compound & symmetry & system & experiment & method & remark & result \\
\hline
alpha-beryllium sulfate & - & - & - & hybrid DFT (HSE06) & - & computed band gap 9.14 eV \\
boron oxide & P2$_1$/m & - & - & DFT (r2SCAN) & - & magnetization M 0.00 Bohr magnetons per atom \\
Ga1 Mo1 Nb1 O7 & P1 & - & - & r²SCAN+rVV10 & - & calculated density 5.54 g/cm³; decomposition energy (negative if stable) 30 meV atom⁻¹; atomisation energy per atom 5.96 eV/atom \\
cubic rubidium manganese fluoride & - & - & - & r²SCAN+U & - & computed direct gap E$_g$^dir 4.53 eV \\
AlTaO4 & C2/m & - & - & G0W0@r²SCAN & - & lowest direct QP gap from one-shot GW starting from r2SCAN 7.02 eV; energy of the minimum direct gap above E$_g$ in r²SCAN-based G₀W₀ 0.31 eV \\
Mn3 O9 Tc2 Ti1 & Cc & (11$\bar{1}$) face & - & r²SCAN+U & may be polar & γ$_{surf}$ 1.48 J/m2 \\
Ba2 Cu2 Nd2 O11 Ti2 & P4/mmm & - & - & a test of r²SCAN's magnetic order (no splitting calculated) & - & HSE06-calculated average altermagnetic (AM) splitting of opposite-spin bands 0.000 eV \\
Ca1 Cu1 Mn1 Se4 Zn1 & P3m1 & - & - & DFT (r2SCAN) & - & E$_{form}$ -1.03 eV/atom \\
strontium thiogallate & Ama2 & - & - & DFT (r2SCAN) & - & E$_{form}$ -1.37 eV/atom \\
La2FeVO6 & C2/m & - & - & r²SCAN+U & - & computed band gap 0.54 eV \\
antimony pentoxide & C2/c & - & - & r²SCAN+U & - & bulk modulus K 151 GPa \\
Ni3 O5 Sn1 & Pca2$_1$ & - & - & r²SCAN+U+rVV10 & - & largest site-resolved magnetic moment 1.66 μB; saturation magnetization 0.00 T; min(E$_{non}$-FM) − E$_{FM}$ -90 meV per magnetic atom \\
Sc2GaN3 & Pmn21 & - & - & DFT (r2SCAN) & - & E$_{form}$ -1.62 eV/atom \\
Co2 Ni1 P1 & I$\bar{4}$ & - & - & r²SCAN+rVV10 & the magnetic order is undecided & magnetization M 0.28 Bohr magnetons per atom \\
Ge1 La1 P2 & P2$_1$/m & - & - & r²SCAN+rVV10 & - & E$_{form}$ -0.82 eV/atom \\
Ba2 S5 W1 & P2$_1$/c & - & - & r²SCAN+rVV10 & - & magnetization M 0.00 Bohr magnetons per atom \\
Lu2MnVO6 & P21/c & - & - & the RPA on the spins' coupling (on r²SCAN+U's orbitals) & too small to rank the orders & E$_{AFM}$ − E$_{FM}$ (RPA) 0.0 meV per magnetic atom \\
As1 Cu1 Fe1 I1 & P2$_1$/m & - & - & r²SCAN+rVV10 & - & volume 20.2 A^3/atom \\
B2Sb & C2/m & - & - & the learned potential PET-MAD, at its own relaxed structure and not DFT's & - & mean atomic volume of the MLFF-optimized structure 15.67 A^3/atom; ML-potential energy of formation for structures optimised with the same potential -0.007 eV/atom; ML-potential decomposition energy (negative if stable, all structures relaxed with the same potential) 14 meV atom⁻¹ \\
cubic potassium hexafluorosilicate & Fm$\bar{3}$m & - & - & DFT (r2SCAN) & - & bulk modulus K 25 GPa \\
Co2 Nb1 & I4/mmm & - & Co2 Nb1 (Fd-3m): volume = 12.95 Å³/atom (diffraction) & r²SCAN+rVV10 & - & volume 13.3 A^3/atom \\
Au1 Ga1 S4 Ti1 & P2$_1$/c & - & - & r²SCAN+rVV10 & - & calculated density 4.82 g/cm³; decomposition energy (negative if stable) 23 meV atom⁻¹; atomisation energy per atom 4.37 eV/atom; electronic density of states at the Fermi level N(E$_F$) 0.10 per eV per atom \\
strontium scandate & Cmcm & - & - & DFT (r2SCAN) & - & magnetization M 0.00 Bohr magnetons per atom \\
Al1 As3 V2 & I4/mmm & - & - & r²SCAN+rVV10 & - & magnetization M 0.00 Bohr magnetons per atom \\